DFT results

According to DFT-HSE06, CaMgSi (Pnma) has a cell length a of 7.468 Å, a b lattice parameter of 4.429 Å and a unit-cell parameter c of 8.279 Å. Experimentally, it has a = 7.441, b = 4.41, c = 8.292 Å (100 K, diffraction, on the paper's own axes).
According to BEEF-vdW, calcium ferrite-type In2O4Sr has a V/N of 13.9 Å³/atom. In the lab, it shows a volume of 13.10 Å³/atom (diffraction).
According to RPBE, rock salt IRb has an elastic stiffness c33 of 15.1 GPa, an elastic stiffness c44 of 3.2 GPa and an elastic stiffness c66 of 3.2 GPa. In the lab, it shows a C44 of 2.79 GPa (NaCl type, single crystal, 298 K).
At the HSE06+D3 level, P-phase NaNbO3 (Pbcm) shows a V/N of 11.5 Å³/atom. Experimentally, it has a volume of 11.88 Å³/atom (diffraction).
According to AM05, Ag2RbS4Sb (P3221) has a cell length a of 6.635 Å and a unit-cell parameter c of 16.653 Å. As measured, Ag2RbS4Sb (P3221) has a = 6.63, c = 16.7 Å (diffraction).
According to PBE+D3, weissbergite (S2SbTl) has a V/N of 26.3 Å³/atom. Experimentally, it has a volume of 26.66 Å³/atom (diffraction).
According to AM05, CsCl-type ClTl has a cell length a of 3.822 Å. In experiments on ClTl (Pm-3m), a = 3.84 Å.
At the r²SCANh level, CdCu3O12Ti4 (Im-3) shows a V/N of 10.0 Å³/atom. In the lab, it shows a volume of 10.09 Å³/atom (diffraction).
According to PBE+D3, FeKO2 (Pbca) has a V/N of 15.4 Å³/atom. Experiment gives FeKO2 (Pbca) a volume of 15.55 Å³/atom (diffraction).
According to HSE06+D3, skutterudite As3Co (Im-3) has an elastic stiffness c33 of 308 GPa, an elastic stiffness c44 of 99.0 GPa and an elastic stiffness c66 of 99.0 GPa.
According to revPBE, alpha-Ti (P63/mmc) has a V/N of 17.8 Å³/atom. In experiments on Ti (P63/mmc), the volume is 17.66 Å³/atom (diffraction).
According to SCAN, beta-CdO3Te (Pnma) has a V/N of 15.0 Å³/atom. Experiment gives CdO3Te (Pnma) a volume of 14.95 Å³/atom (293 K, diffraction).
At the r²SCAN+D4 level, CuCrO2 (R-3m) (remark: without LO-TO splitting) shows a highest Γ-point phonon frequency of 707 cm⁻¹. When CuCrO2 (R-3m) is measured, the highest zone-centre phonon is 703 cm⁻¹ (3-layer polytype, powder, Raman).
At the DFT-PBEsol level, rock salt ClLi (Fm-3m) shows a long-wavelength transverse optical (TO) phonon frequency of 206 cm⁻¹. When ClLi (Fm-3m) is measured, the zone-centre TO phonon is 191 cm⁻¹ (infrared reflectivity oscillator fit).
According to DFT-PBE, AlRe2 (I4/mmm) has a ΔE_f of -0.25 eV atom⁻¹.
At the DFT-HSE06 level, H3O6RbSe2 (P212121) shows a ΔE_f of -1.05 eV atom⁻¹.
According to r²SCAN0, SrCu2O2 (I41/amd) (on the r2SCAN structure) has a calculated electronic band gap of 4.17 eV. In the lab, it shows a band gap of 3.3 eV (298 K).
According to diffusion Monte Carlo, antifluorite Li2O (using the r²SCAN-relaxed structure) has a cohesion energy of 4.00 eV atom⁻¹. When it is measured, the cohesive energy is 4.16 eV per atom.
According to PBE+U, KO3V (Pbcm) has a high-frequency dielectric constant of 3.14.
At the revPBE+D3 level, Ag2I3O11V (Pbca) shows a calculated smallest direct gap of 1.02 eV.
At the vdW-DF2 level, Co2O5Sr2 (Ima2) shows a spin moment at the Co site of 2.44 Bohr magnetons and a spin moment at the O site of 0.34 Bohr magnetons. In experiments on it, the ordered moment is 3.12 μB (for Co, give or take 0.13, the larger of two, on the octahedral site, at 10 K, by neutron diffraction, on a powder).
According to r²SCAN0, omeiite (As2Os) has a ΔE_f of -0.44 eV atom⁻¹.
According to r²SCANh, LiSn2As2 (R-3m) has a V/N of 23.8 Å³/atom.
According to vdW-DF3-opt2, B1 BaO has a polycrystalline shear modulus G of 38.1 GPa, an isotropic Young's modulus of 98.0 GPa, a polycrystalline Poisson's ratio ν of 0.286, an elastic stiffness c11 of 136 GPa, an elastic stiffness c12 of 46.2 GPa and an elastic stiffness c13 of 46.2 GPa. As measured, it has a shear modulus of 36.79 GPa (rock salt, 296 K, adiabatic, Hill average of single-crystal constants, ultrasonic pulse), a Poisson's ratio of 0.297 (isotropic average of measured elastic constants), a C11 of 125.7 GPa (single crystal, 293 K, ultrasonic) and a C12 of 50 GPa.